Computed values

| Crystal | Space group | Case | Method | Remark | Result | observed |
|---|---|---|---|---|---|---|
| tetragonal Ni1 Si2 Zr6 | I4/m | - | r²SCAN | - | E_f -0.61 eV per atom | - |
| monoclinic Ni1 Pt3 Y4 | Pm | - | r²SCAN | - | total magnetic moment per atom 0.00 μB per atom | - |
| triclinic N16 Se3 Si8 W4 | P1 | - | r²SCAN+rVV10 | - | bulk modulus B0 77 GPa | - |
| orthorhombic Fe1 Na2 Se2 | Ibam | - | r²SCAN+rVV10 | - | E_f -0.95 eV per atom | - |
| FeAl3 | P42/mnm | - | GGA-PBE | - | V/N 15.6 Å3/atom | - |
| Bi2AlTe2Br5 | P-1 | - | HSE | - | computed lowest direct bandgap 1.97 eV | - |
| rhombohedral Fe4 O7 Sr1 Tl1 | R3m | - | r²SCAN | - | maximum local magnetic moment 3.52 Bohr magnetons; net magnetization 0.55 T; energy of the lowest non-ferromagnetic order relative to the ferromagnetic state -149.3 meV per magnetic atom | - |
| tetragonal O6 S1 Sc2 | P-4 | - | r²SCAN | - | calculated density 3.50 g/cm^3; energy above the convex hull of competing phases 63 meV per atom; E_coh per atom 5.90 eV per atom | - |
| Tl2HgGeTe4 | I-42m | - | r²SCAN | - | V/N 32.9 Å3/atom | volume 30.85 Å³/atom (175 K, diffraction) |
| CsVF3 | P63/mmc | - | r²SCAN+U | - | computed lowest direct bandgap 3.13 eV | - |
| orthorhombic Cl1 F5 Sc2 | Imm2 | - | r²SCAN+rVV10 | - | elastic shear modulus 25 GPa; modulus of elasticity 59 GPa | - |
| monoclinic Cs2 Te3 Ti1 | C2/m | - | GGA-PBE | - | total magnetic moment per atom 0.00 μB per atom | - |
| rhombohedral Al3 Rh4 | R-3 | - | r²SCAN | the magnetic order is undecided | total magnetic moment per atom 0.06 μB per atom | - |
| monoclinic Hg1 In1 Li1 Pb1 | P2/m | spin-restricted | r²SCAN | - | E_f -0.13 eV per atom | - |
| trigonal N2 Ta2 Y1 | P-3m1 | - | r²SCAN | - | E_f -1.23 eV per atom | - |
| monoclinic O6 Ti1 V1 Y2 | P21/c | - | GGA-PBE | - | total magnetic moment per atom 0.00 μB per atom | - |